## monoclinic Mo2 Nb1 S3 Se3 (Cm), ultrathin sheet, 2L
PBE+D3(BJ) results
cleavage energy: 0.6 J/m^2

## rhombohedral Al2 N1 P1(11-20) slab (R3m), 8.6 Å thick film
DFT-HSE06 results
EA: 4.0 eV

## Cs2PbSnBrCl5 (P4/mmm)
DFT-HSE06 results
calculated E_gap: 1.4 eV

## monoclinic Cu1 Ni1(100) slab (C2/m), 8.1 Å thick film
vdW-DF-C09 results
work function Φ: 5.2 eV

## monoclinic yttrium niobate (P2_1)
HSE06@PBE results
calculated minimum direct energy gap: 4.869 eV
experiment: YNbO4 (monoclinic fergusonite, C2/c): band gap 4.56 eV (powder, 300 K, diffuse reflectance)

## delta′-niobium nitride(10-10) slab (P6_3/mmc), 12.8 Å thick film
DFT-PBEsol results
calculated E_gap: 0.0 eV
experiment: bulk NbN (δ, cubic, Fm-3m): band gap 0 eV (a metal, no gap)

## galaxite (manganese aluminate), neutral point defect V_Al, supercell size: 28 atoms
DFT-r2SCAN results
remark: doubtful
total magnetic moment per cell: 0.001 μB
highest spin magnetic moment among all atomic sites: 3.970 μB

## rhombohedral ordered In0.75Ga0.25Sb (R3m), neutral point defect In_Sb (site 4 of 4), 32-atom supercell, referenced to the pure elements
DFT-r2SCAN results
E_form: 1.4 eV